Simulation summary

Crystal & Symmetry & System & Theory & Remark & Result & expt. \\
\hline
calcium tin telluride Ca2SnTe3 & P-3m1 & - & r2SCAN+rVV10 & - & bulk modulus K 43 GPa & - \\
LaSe2 & P21/c & - & r2SCAN+rVV10 & - & volume 26.0 Å³ per atom & - \\
praseodymium erbium sulfide PrErS3 & P21/m & - & DFT (r2SCAN) & 4f levels left out & calculated energy gap 0.95 eV & - \\
SnRh3Ni9Sb8Te7 & P3m1 & - & DFT (r2SCAN) & - & volume 20.9 Å³ per atom & - \\
strontium molybdenum oxide Sr3MoO6 & R-3 & (12-32) face & DFT (r2SCAN) & - & surface energy σ 0.88 J m-2 & - \\
strontium calcium chromium oxide Sr2Ca3Cr2O7 & Immm & - & DFT (r2SCAN) & - & modulus of rigidity 74 GPa; Young's modulus E 182 GPa & - \\
monocalcium aluminate (CaAl2O4) & Pnma & - & hybrid DFT (HSE06) & - & calculated energy gap 5.97 eV & - \\
Ti-Ta-Mo compound TiTaMo4 & P4/mmm & (001) face & DFT (r2SCAN) & - & surface energy σ 2.86 J m-2 & - \\
lead tin oxide PbSn3O8 & C2/c & - & r2SCAN+rVV10 & - & net magnetization 0.00 μB/atom & - \\
thallium indium aluminum sulfide Tl4In3AlS8 & P63/mmc & - & r2SCAN+rVV10 & - & volume 22.9 Å³ per atom & - \\
Ni-Pb-Bi compound NiPbBi2 & Pnma & - & DFT (r2SCAN) & - & volume 27.1 Å³ per atom & - \\
KBa2AlO4 & Pnma & - & r2SCAN, with faces that a learned potential relaxed and DFT didn't & - & formation energy of a 5 nm nanoparticle from MLIP-relaxed slabs (no DFT relaxation) -2.701 eV per atom & - \\
lanthanum(III) tungstate (La2W3O12) & C2/c & - & DD-r2SCANH with spin-orbit coupling & - & calculated energy gap 6.54 eV & - \\
nickel oxide Ni7O8 & Fm-3m & - & hybrid DFT (HSE06) & - & calculated smallest valence-to-conduction band separation at the same k-point 3.00 eV; crystal density 6.29 g cm⁻³; ΔE vs. competing phases 15 meV/atom & - \\
Ni4GeAs(001) slab & Pnma & no spin & DFT (r2SCAN) & - & WF 4.86 eV & - \\
Ti-Al-Bi compound Ti3Al2Bi & P4/nmm & - & DFT (r2SCAN) & - & calculated energy gap 0.00 eV & - \\
lead tin telluride Pb3SnTe4 & Pmm2 & (111) face & r2SCAN+rVV10 & - & surface energy σ 0.37 J m-2 & - \\
CuRh2O4 & I41/amd & - & r2SCAN+U & - & modulus of rigidity 52 GPa; Young's modulus E 141 GPa & - \\
zirconium tin carbide Zr7Sn2C6 & P-3m1 & - & DFT (r2SCAN) & - & E_form -0.88 eV per atom & - \\
calcium zinc antimonide CaZn2Sb2 & P-3m1 & (10-11) face & DFT (r2SCAN) & - & surface energy σ 0.35 J m-2 & - \\
molybdenum selenide Mo6Se7 & R3 & (10-11) face & DFT (r2SCAN) & - & adsorption energy of NH2 calculated with the r²SCAN functional -1.46 eV & - \\
vanadium pentoxide (V2O5) & P-3m1 & - & DFT (r2SCAN) & - & volume 19.2 Å³ per atom & V2O5 (Pmmn): volume = 12.91 Å³/atom (diffraction) \\
VRb2CsSe3S(001) slab & Pnma & slab: large & the study of adsorption in HSE06+D4 (starting from r2SCAN+rVV10's structures) & - & HSE06-D4 Ead of H -0.13 eV & - \\
MgCoCrO4 & Imma & (110) surface & DFT (r2SCAN) & - & H2O adsorption energy at a metal or metalloid cation site -0.87 eV; CO adsorption energy at a metal or metalloid cation site -1.05 eV; relative energy of adsorption ΔEad(CO) − ΔEad(H2O) at a surface metal or metalloid ion -0.19 eV & - \\